ordered MoS<sub>0.5</sub>Te<sub>1.5</sub> [Imm2], ε<sub>biax</sub> = -0.5% in the (010) plane
functional: optB88-vdW
computed minimum vertical band gap: 0.415 eV

Ba<sub>2</sub>SrTi<sub>3</sub>O<sub>9</sub> [Pm]
functional: HSEsol
computed minimum vertical band gap: 4.164 eV

GeTeO<sub>4</sub> [Cmmm]
functional: LDA
computed minimum vertical band gap: 1.529 eV

ordered In<sub>0.25</sub>Ga<sub>0.75</sub>Te [P3m1], ε<sub>biax</sub> = +1% in the (0001) plane
functional: PBE+D3(BJ)
remark: doubtful: the gap is so narrow that the bands may be crossed or inverted
computed minimum vertical band gap: 0.057 eV

Ba<sub>3</sub>Ti<sub>2</sub>SnO<sub>9</sub> [Cm], constrained to the Pb<sub>3</sub>Ti<sub>2</sub>SnO<sub>9</sub> lattice
functional: HSEsol
computed minimum vertical band gap: 4.194 eV

SiO<sub>2</sub> [P6<sub>2</sub>22], ε<sub>biax</sub> = -1% in the (0001) plane
functional: PBEsol
computed minimum vertical band gap: 5.678 eV
observed: unstrained SiO2 (P42/mnm): optical gap = 8.75 eV (single crystal, 290 K, optical absorption threshold)

Na<sub>2</sub>WO<sub>4</sub> [Fd-3m]
functional: mBJ
computed minimum vertical band gap: 6.220 eV

ordered Mg<sub>0.375</sub>Zn<sub>0.625</sub>O [P3m1]
functional: HSE06@PBE
computed minimum vertical band gap: 2.919 eV

ordered W<sub>0.5</sub>Mo<sub>0.5</sub>Se<sub>2</sub>, atomically thin sheet
functional: HSE06
computed minimum vertical band gap: 2.085 eV

CuGaSiO4 [Cc]
functional: PBEsol
computed minimum vertical band gap: 1.066 eV

ordered MgSe<sub>0.5</sub>S<sub>0.5</sub> [P-4m2]
functional: HSE06
computed minimum vertical band gap: 3.850 eV

YInGa<sub>6</sub>N<sub>8</sub> [C2/m]
functional: PBE0+D3(BJ)
computed minimum vertical band gap: 1.885 eV

Sb<sub>2</sub>S<sub>3</sub>, atomically thin sheet
functional: HSE06
computed minimum vertical band gap: 2.079 eV

ordered Sn<sub>0.5</sub>Si<sub>0.5</sub>O<sub>2</sub> [Cmmm], +1.5% (010) biaxial strain, out-of-plane dimension fixed
functional: PBE
computed minimum vertical band gap: 1.747 eV

ordered PbS<sub>0.5</sub>Se<sub>0.25</sub>Te<sub>0.25</sub> [P2/m], -1.5% (001) biaxial strain, out-of-plane dimension fixed
functional: HSE06
computed minimum vertical band gap: 0.462 eV

Cs2AgSbCl6 double perovskite [Fm-3m], +2% biaxial strain in the (110) plane
functional: HSE06@PBE
computed minimum vertical band gap: 3.239 eV

ordered Hf<sub>0.5</sub>Zr<sub>0.25</sub>Ti<sub>0.25</sub>S<sub>2</sub> [P-42m]
functional: GW (G0W0 from PBEsol)
computed minimum vertical band gap: 1.226 eV

Y<sub>2</sub>PF<sub>3</sub> [Cmmm], at 4 GPa
functional: GLLB-SC
computed minimum vertical band gap: 2.834 eV

MgSnNb<sub>2</sub>O<sub>8</sub> [Amm2]
functional: HSE06
computed minimum vertical band gap: 3.427 eV

ordered W<sub>0.75</sub>Mo<sub>0.25</sub>S<sub>0.5</sub>Se<sub>1.5</sub> [P3m1]
functional: PBE+D3(BJ)
computed minimum vertical band gap: 1.203 eV

kalininite (ZnCr<sub>2</sub>S<sub>4</sub>), (001)-layered antiferromagnetic order
functional: TASK
computed minimum vertical band gap: 1.506 eV

B<sub>2</sub>NP [R3m]
functional: PW91
computed minimum vertical band gap: 1.343 eV

SnO<sub>2</sub>, atomically thin sheet
functional: PBEsol
computed minimum vertical band gap: 3.356 eV

YAlO3 [I4/mcm]
functional: PBE0@PBE
computed minimum vertical band gap: 6.293 eV